## Ti₂CdN₂ (P4mm, #99), P = 10 GPa
r2SCAN results
electronic DOS in a window of about ±0.2 eV centered on the Fermi energy: 0.405 states/eV per atom

## TiSi₂O₆ (C222, #21), -2.4% strain along [010], no Poisson relaxation
PBE results
average nearest-neighbour interatomic distance: 1.642 Å
smallest first-neighbour distance of titanium: 1.804 Å
longest Ti bond length in the first coordination shell: 1.804 Å

## InGaO₃ (Cm, #8)
PBE results
remark: doubtful
directionally averaged hole effective mass (harmonic mean): 2.598 m₀

## GaScO₃ (R3̄c, #167)
PBEsol results
ΔE_f: -2.67 eV/atom

## AlB₃N₂P₂ (R3m, #160), P = 9 GPa
GFN1-xTB (tight binding) results
electron effective mass m*: 0.36 m₀

## LiCaP (P6̄2m, #189)
AM05 results
min. optical phonon freq. at Γ (imag. as negative): 148.1 cm-1

## BiLuO3 (P3m1)
r2SCAN results
directionally averaged hole effective mass (harmonic mean): 0.554 m₀

## ordered CdCl₁.₅Br₀.₅ (P3m1, #156)
PBE+D3(BJ) results
ΔE_f: -1.17 eV/atom

## NiCu3 (C2/m), +1.5% biaxial strain in the (001) plane
PBEsol results
electronic DOS in a window of about ±0.2 eV centered on the Fermi energy: 0.521 states/eV per atom
strain energy per atom: 2.877 meV per atom
avg. in-plane stress (+ = tension): 2.874 GPa

## α-molybdenum digermanide, biaxially strained by -3% in the (001) plane
PBEsol results
cell volume per atom: 14.8 A^3/atom
expt.: unstrained MoGe2 (Pnma): volume = 15.65 Å³/atom (diffraction)

## GdBi3Fe4O12 (Pm)
PBE+U results
unit-cell edge length a: 5.461 Å
unit cell dimension b: 7.836 Å
c-axis lattice parameter: 5.708 Å
β (conventional cell): 90.10 °

## Mg₃Cd₃SeTe₅ (P3m1, #156)
PBE results
theoretical minimum direct energy gap: 1.158 eV

## WMn (Cmmm, #65), +1.12% shear deformation between [100] and [001]
LDA results
total DOS at the Fermi energy: 0.913 states/eV per atom
average band velocity magnitude at E_F: 4.432 10⁵ m/s
degree of spin polarisation around E_F: 38.07 %
largest local spin magnetic moment μ_spin: 1.283 μ_B
strain energy per atom: 0.763 meV per atom
tangential stress: 1.671 GPa

## ordered Sn₀.₅Ge₀.₅O₂ (Cmmm, #65), +4.5% strain along [100], no Poisson relaxation
LDA results
remark: without LO-TO splitting
highest phonon wavenumber at q = 0 (without LO–TO splitting): 763 cm-1

## TaO2, sheet
PBE results
average nearest-neighbour interatomic distance: 2.088 Å
vertical distance between the top and bottom atoms: 2.367 Å
unit-cell edge length a: 2.979 Å
mean distance between the oxygen site and the 3 closest atoms: 2.088 Å

## cubic perovskite lithium niobate
HSE06 results
theoretical energy gap: 2.92 eV
expt.: LiNbO3 (R3c): band gap = 4.0 eV (approximate value)